First-principles data

compound  symmetry  system  method  result  expt.
Ge2As2Te5  P-3m1  -  HSE06+D3  computed energy gap 0.2 eV  -
Ti35Mg  P-6m2  -  DFT-LDA  net magnetic moment μ 0.0 Bohr magnetons per atom  -
MgNaAs  P4/nmm  -  r2SCAN meta-GGA  cell volume per atom 23 Å3/atom  volume = 23.18 Å³/atom (diffraction)
Sr2CuGeSi2  Fmmm  (111) surface  r2SCAN meta-GGA  WF 3.0 eV  -
AlHg2AgS4  I-42m  -  r²SCAN+rVV10  minimum interband spacing to the next-higher band over near-edge electron states 2.70 eV; electron effective mass in the lightest direction 0.15 m₀; maximum directional electron effective mass 0.15 m₀; absolute CBM offset between spin channels 0.00 eV; energy separation to the next conduction band at the CBM 2.78 eV; closest approach in energy of the top valence band to the next lower band around the VBM 0.09 eV  -
Sn3Zr5O  P63/mcm  (10-11) slab  DFT (PBEsol)  surface energy γ 1.7 J/m^2  -
Cu24P8TeSe16S15  P1  -  r²SCANh  enthalpy of formation -0.3 eV atom⁻¹  -
Mg7RuBe8Si16P32  P1  -  HSE06 hybrid DFT  computed energy gap 0.9 eV  -
Sc4C2S  Cmcm  -  r²SCAN+rVV10  equilibrium crystal shape (ECS) elongation 1.01; equilibrium crystal shape (ECS) flatness 1.062; area fraction of the dominant facet family in the Wulff shape 49 %; Wulff-shape surface energy Σγ_hkl A_hkl/ΣA_hkl 1.48 J/m^2; ΔE_f (5 nm particle) -0.928 eV atom⁻¹; sphericity of the Wulff shape 0.89  -
MoBi14O24  P1  -  r2SCAN meta-GGA  net magnetic moment μ 0.0 Bohr magnetons per atom  -
Nb4O5  P42/nmc  -  r2SCAN meta-GGA  cell volume per atom 12 Å3/atom  volume = 11.83 Å³/atom (diffraction)
Sr2SnSe3F2  Pnma  (131) surface  r2SCAN meta-GGA  surface energy γ 0.5 J/m^2  -
TiUNa2O6  P21/c  -  r2SCAN meta-GGA  D_calc 5.83 g/cm^3; formation energy with respect to competing phases 25 meV/atom; atomization energy per atom 5.89 eV atom⁻¹  -
AlTbGe2O7  P21/c  -  r²SCAN+rVV10  shear modulus of elasticity 69 GPa; modulus of elasticity in tension 180 GPa  -
V5Ge3  I4/mcm  (111) slab  r2SCAN meta-GGA  WF 4.3 eV  -
orthorhombic ZnSiN2  Pna21  -  HSE06 hybrid DFT  computed energy gap 4.8 eV  -